Computed values

compound; space group; case; functional; remark; result; experimental value
K₂Ge₂Se₅; C2/c; -; LDA; -; mean distance from the Ge site to its 5 nearest neighbours 2.590 Å; -
BaGa₂H₂; P3̄m1; uniaxially strained by -1.5% along [0001]; PET-MAD-S 1.6 (machine-learned potential); -; lowest optical phonon at the zone centre (negative if imaginary) 101.0 cm⁻¹; -
AlGaO₃; R3c; -; LDA; -; theoretical band gap 3.9 eV; AlGaO3 (alloy, R-3c): band gap = 6.45 eV (film, XPS energy-loss onset)
Ge₂Si; I4̄m2; (110) biaxial strain, ε∥ = +2%, ε⊥ = 0; Tersoff (force field); without LO-TO splitting; highest zone-center phonon 416 cm⁻¹; -
MoFeSn; P6₃/mmc; -; PET-OMat-S (machine-learned potential); -; bulk modulus 148 GPa; -
In2Ga5N7; I-4m2; -; LDA; doubtful: it includes the strain energy of another functional's geometry; formation energy -0.7 eV per atom; -
RuIrO₄; Cmmm; -; MACE-MPA-0 (machine-learned potential); without LO-TO splitting; highest zone-center phonon 633 cm⁻¹; -
Pd₃CuIn₂; P6̄m2; at 12 GPa; SevenNet-0 (machine-learned potential); -; volume 15 Å³ per atom; -
anatase TiO₂; I4₁/amd; ε_biax = +1.6% in the (100) plane; LDA+U; -; electron effective mass 0.64 electron masses; unstrained TiO2 (anatase, I41/amd): electron mass = 1 m_e (approximate)
Sb₂S₃; -; two-dimensional crystal, uniaxially strained by +4.8% along a shortest lattice vector; HSE06@PBE; -; theoretical smallest direct gap 1.298 eV; -
Ga₂S₂Se; Imm2; ε_biax = +1.2% in the (100) plane; PBE; without LO-TO splitting; highest zone-center phonon 327 cm⁻¹; -
CaGaAlTe₄; I222; -; MACE-MPA-0 (machine-learned potential); -; "shear modulus (Hill average) 11.93 GPa; Young's modulus (Hill average) 30.99 GPa"; -